First-principles data

crystal  space group  functional  calculated band gap Eg [eV]  expt.
ordered Mg0.2Zn0.8O  P3m1  HSE06 hybrid DFT  2.7  Mg0.2Zn0.8O (wurtzite, P63mc): band gap 3.58 eV (film, 300 K, UV-Vis transmittance and reflectance)
In2CdGeN4  I-42m  r²SCAN+rVV10  0.4  -
CdMg2Se3  Cc  DD-RSH-CAM with spin-orbit coupling  3.5  -
MgLu2Te4  P2/m  HSE06 hybrid DFT  1.1  -
ordered Hg0.125Cd0.875SiAs0.5P1.5  P1  r²SCANh  2.0  -
Cu8MgZn15Al8S32  I-4  B3LYP  3.2  -
MgO (magnesium oxide)  -  r²SCANh  6.6  band gap 7.7 eV (approximate)
KSn(SO4)F  P-1  HSE06 hybrid DFT  5.1  -
ordered CdTe0.5Se0.25S0.25  I-4  HSE06 with spin-orbit coupling  1.4  -
Zn2Au10Ca  Fmmm  r2SCAN meta-GGA  0.0  -
monoclinic NbTe2  C2/m  r²SCAN+rVV10  0.0  band gap 0 eV (a metal, no gap)
Au9Si2O11N  P1  TASK  0.0  -